Formula & Symmetry & System & experimental value & Functional & Volume per atom [Å³ per atom] \\
\hline
LiNbO3-type MgTiO3 & R3c & -1.5% uniaxial strain along [0001] & unstrained MgTiO3 (R-3): volume = 10.26 Å³/atom (diffraction) & rigid-ion Morse (force field) & 10.2 \\
tetragonal TiNbZn2 & P4/mmm & - & - & PBEsol & 15.1 \\
orthorhombic ReRh2 & Immm & - & - & MS-PBEl & 13.8 \\
cubic Fe3Al & Fm-3m & - & - & r2SCAN & 12.1 \\
laitakarite (Bi4Se2S) & - & external pressure of 4.5 GPa & - & GFN1-xTB (tight binding) & 25.3 \\
trigonal PtSnTe3S & P3m1 & - & - & SCAN+rVV10 & 25.4 \\
BeO & P63/m & at 4.5 GPa & BeO (P63mc) at ambient pressure: volume = 6.90 Å³/atom (diffraction) & PET-OMat-S+D3(BJ) (machine-learned potential) & 7.9 \\
rhombohedral SrLa2HfO6 & R3 & - & - & PBEsol & 15.6 \\
cubic IrAuIn2 & Fm-3m & - & - & r2SCAN & 18.1 \\
rhombohedral HgIn4As4O & R3m & - & - & PBEsol & 26.1 \\
NaY2AgSe4 & P2/m & -1% uniaxial strain along [010] & - & SevenNet-l3i5 (machine-learned potential) & 25.2 \\
tetragonal KSnO3 & P4mm & - & - & PBEsol & 16.5 \\
rhombohedral InGa5BSb7 & R3m & - & - & HSE12s & 28.1 \\
monoclinic CdHg3TeSe3 & Cm & - & - & LDA & 29.4 \\
rhombohedral Mg3Y2O6 & R3m & - & - & PBEsol & 13.6 \\
tetragonal Ti2Bi & I4/mmm & - & - & PBEsol & 19.7 \\
orthorhombic BaSrCu3O5 & Amm2 & - & - & HISS+SOC & 13.9 \\
rhombohedral MgB & R-3m & - & - & rev-vdW-DF2 & 12.8 \\
rhombohedral La2PtAl3 & R-3m & external pressure of 2 GPa & - & HSEsol & 20.3 \\
rhombohedral ordered Mg0.25Zn0.75Te & R3m & - & - & r2SCAN & 29.8 \\
tetragonal ordered Ta2Si0.75Ge0.25 & P422 & - & - & OFR2 & 16.0 \\
rhombohedral AlGa2B6 & R-3m & - & - & HSE06 & 9.0 \\
hexagonal HfTi5N6 & P-6m2 & - & - & optB86b-vdW & 9.8 \\
triclinic TaV2Ru3Co3Pt3 & P-1 & - & - & HSE06 & 13.1 \\
monoclinic Ru2Co2Ni & P2/m & biaxially strained by -3% in the (001) plane & - & PBEsol & 11.3 \\
orthorhombic Ta3V2 & Fmmm & - & - & r2SCAN & 16.2 \\
cubic BaAlZn2 & Fm-3m & - & - & PBEsol & 22.4 \\
triclinic BaB2SiS6 & P1 & - & - & vdW-DF3-opt1 & 18.8 \\
tetragonal Hf2Zr8CuAu & I4/mmm & - & - & SevenNet-0 (machine-learned potential) & 21.7 \\
ZrTi2Se6 & P-3m1 & -3.6% uniaxial strain along [1-100] & - & HSE06+D3(BJ) & 20.9 \\
NiAsS & Pmn21 & - & NiAsS (P213): volume = 15.28 Å³/atom (diffraction) & SevenNet-l3i5 (machine-learned potential) & 15.9 \\
tetragonal Ca3MgCu2 & P4/mmm & - & - & r2SCAN & 25.1 \\